## TaMo5N6 (space group #12), +2% equibiaxial strain in (001)
LDA results
mean atomic volume: 10.0 A^3/atom

## strontium oxide (space group #129)
r2SCAN+rVV10 results
remark: doubtful: the cell is unstable against strain in DFT
c11: -13.13 GPa
c12: 257.2 GPa
c13: -13.70 GPa
c33: 85.45 GPa
c44: 5.64 GPa

## Er2EuMn9 (space group #166)
PBE+U results
unit-cell edge length a: 5.337 angstrom
lattice parameter c: 23.40 angstrom

## tantalum tetratelluride (space group #124)
MACE-MPA-0 (machine-learned potential) results
bulk modulus B: 39 GPa

## Sn3Se2Te (space group P-3m1), -1.5% biaxial strain in the (0001) plane
PBE results
strain energy per atom: 2.946 meV per atom
half-trace of the in-plane stress tensor (compression negative): -1.079 GPa

## Fe2Co3Ni3 (space group #47)
PET-OMat-S (machine-learned potential) results
arithmetic mean of the Voigt and Reuss shear moduli: 87.48 GPa
Young's modulus (Voigt–Reuss–Hill average): 226.1 GPa

## ordered Sn0.25Ge0.75 (space group #156)
PW91 results
density of states within about 0.2 eV of the Fermi energy: 0.088 states/eV per atom

## HfWTi3C5 (space group #160), -1% equibiaxial strain in (0001)
PBE results
strain along the (0001) plane normal: 0.599 %

## GeSi2O6 (space group #5)
mBJ results
calculated smallest direct gap: 7.505 eV

## ordered MoSe1.5Te0.5 (space group #156), at 4 GPa
PBE results
calculated smallest direct gap: 1.102 eV
measured: MoSe1.5Te0.5 (alloy, P63/mmc): optical gap 1.42 eV (1 layer, photoluminescence peak)

## AlB3N3P (space group #156)
PBE+D3(BJ) results
mean atomic volume: 10.9 A^3/atom

## PdCoOS (space group R3m), -1% biaxial strain in the (11-20) plane
PBEsol results
unit-cell edge length a: 3.002 angstrom
lattice parameter c: 18.88 angstrom
density: 7.141 g/cm3
nearest-neighbor distance averaged over all atoms: 2.003 angstrom
minimum first-shell distance around O: 1.966 angstrom
maximum first-shell bond length around oxygen: 1.998 angstrom

## Sc4Al3N7 (space group #166), -1% equibiaxial strain in (0001)
MACE-MPA-0+D3(BJ) (machine-learned potential) results
mean atomic volume: 9.8 A^3/atom

## ZnCdC2O6 (space group R-3)
MS2 results
calculated band gap: 3.58 eV

## manganese sulfide (space group #166), -3.6% equibiaxial strain in (0001)
SevenNet-0 (machine-learned potential) results
mean atomic volume: 16.0 A^3/atom
measured: unstrained MnS (F-43m): volume 21.95 Å³/atom (diffraction)

## ZnSiSb2 (space group #156)
PBEsol results
density of states within about 0.2 eV of the Fermi energy: 0.293 states/eV per atom
average Fermi velocity: 3.963 10⁵ m/s